First-principles data

At the PBEsol level, Pd₃Co in P4/mmm shows a net spin moment of 0.72 μB per atom. Measurements on Pd3Co (alloy, Fm-3m) find a saturation moment per atom of 0.85 μB (magnetic induction).